Simulation summary

At the PBE+U level, monoclinic Co2 Cr1 O10 Sr5 (#8) shows a V/N of 14.4 Å³ per atom.

According to HSE06@PBE, monoclinic ordered Ge0.4Si0.6 (#12) (+2% biaxial strain in the (001) plane) has a calculated direct gap Eg,dir of 1.310 eV.

In the lab, Al1 Ga1 O3 (alloy, R-3c) shows a band gap of 6.45 eV (film, XPS energy-loss onset). At the HSE06@PBE level, rhombohedral Al1 Ga1 O3 (#148) (-1.5% biaxial strain in the (0001) plane) shows a calculated electronic band gap of 5.74 eV.

According to PET-MAD-S 1.6 (machine-learned potential), cubic Al1 La1 Nb1 O6 Pb1 (#216) (-1.5% biaxial strain in the (001) plane) has a V/N of 11.8 Å³ per atom.

At the DFT (PBE) level, rhombohedral Ga2 Hf3 W3 (#155) shows a ΔEf of 0.04 eV atom⁻¹.

At the DFT (PBEsol) level, double perovskite Ba2ScNbO6 (#225) shows a V/N of 13.7 Å³ per atom.

At the DFT (PBE) level, hexagonal Cl1 N1 Nb1 Rb1 (#187) (remark: doubtful: the k-mesh, or the interpolation on it, may be too coarse) shows a density of electronic states g(E) within roughly 0.2 eV on either side of the Fermi level of 0.628 states/eV per atom.

In the lab, Ti (P63/mmc) shows a density of 4.5 g/cm³ (298 K). In the lab, Ti (fcc, Fm-3m) shows a = 4.02 Å (film, nanostructure, nanocrystalline, initial growth stage, ion-beam sputtered). According to r2SCAN meta-GGA, fcc titanium has a mass per unit volume of 4.577 g/cm3, an average nearest-neighbour interatomic distance of 2.907 Å, a lattice parameter a of 4.111 Å and an average Ti-site bond length (12 nearest neighbors) of 2.907 Å.

According to r2SCAN meta-GGA, SmMn2Si2 (I4/mmm) (-3% biaxial strain in the (001) plane, other dimensions held) has a density of electronic states g(E) within roughly 0.2 eV on either side of the Fermi level of 1.320 states/eV per atom, a spin polarization near the Fermi level of 43.95 % and a largest atomic spin magnetic moment of 5.298 Bohr magnetons.

At the PBEsol+U level, fluorite PrO2 (#225) (at 8 GPa) shows a magnetization M of 0.33 μ_B/atom.

According to DFT (PBEsol), trigonal Mn2 Ni1 O3 (#164) (-0.8% uniaxial strain along [0001]) (remark: doubtful) has a calculated electronic band gap of 0.00 eV.

Experimentally, CuRh2Sn (Fm-3m) has a volume of 14.51 Å³/atom (diffraction). At the rSCAN level, Heusler CuRh2Sn shows a V/N of 14.7 Å³ per atom.

At the MACE-MPA-0 (machine-learned potential) level, rhombohedral ordered Hg0.2Cd0.8S0.6Se0.4 (#160) shows an isotropic shear modulus μ (Hill approximation) of 13.01 GPa, a VRH-averaged elastic modulus E of 35.61 GPa, a single-crystal elastic constant C11 of 67.43 GPa, a single-crystal elastic constant C12 of 35.59 GPa, a single-crystal elastic constant C13 of 31.56 GPa and a single-crystal elastic constant C33 of 73.21 GPa.

According to PET-OMat-S (machine-learned potential), trigonal ordered InP0.5As0.5 (#156) has a V/N of 28.0 Å³ per atom.

At the PBEsol+D3(BJ) level, α-beryllium chloride (remark: doubtful: it relaxed to a cell whose proportions differ from the given one's by over 8%) shows a calculated direct gap Eg,dir of 6.040 eV.

According to DFT (PBEsol), ScBAl2N4 (P-42m) has a lowest optical-branch frequency at the BZ center (negative for an imaginary mode) of 258.9 1/cm, a relative permittivity εr (electronic contribution, averaged over directions) of 6.134, an isotropically averaged refractive index n(λ → ∞) of 2.477 and a refractive index difference ne − no of -0.071.

At the PBE0@PBE level, orthorhombic O6 Pb2 Sn1 Zr1 (#38) shows a calculated electronic band gap of 4.32 eV.

Measurements on HfO2 (monoclinic, P21/c) find a smallest direct gap of 5.61 eV (powder, 300 K, diffuse reflectance). According to HSE06@PBE, trigonal hafnia (#154) has a calculated direct gap Eg,dir of 6.128 eV.

At the r2SCAN meta-GGA level, monoclinic lithium metaborate (-1% biaxial strain in the (001) plane) shows a mh* (harmonic average over directions) of 2.111 m_0.

According to PBE+D3, trigonal ordered Mg0.5Zn0.5O (#156) (P3m1 order with 33% unlike pairs) (remark: doubtful: it includes the strain energy of another functional's geometry) has a ΔEf of -2.20 eV atom⁻¹.

According to PBE+U, monoclinic Fe4 Gd1 O12 Y3 (#6) has a ΔEf of -2.88 eV atom⁻¹.

At the MACE-MPA-0 (machine-learned potential) level, tetragonal O6 Pb1 Si2 Sr1 (#123) shows a bulk modulus B of 171 GPa.

At the HSE06@PBE level, orthorhombic K1 Na1 Te1 (#62) (on the lattice of KNaSe) shows a calculated direct gap Eg,dir of 3.629 eV.

According to DFT (PBE), Mn6GaAgN2 (Fm-3m) has a density of electronic states g(E) within roughly 0.2 eV on either side of the Fermi level of 0.759 states/eV per atom, a spin polarization near the Fermi level of -9.60 % and a largest atomic spin magnetic moment of 1.406 Bohr magnetons.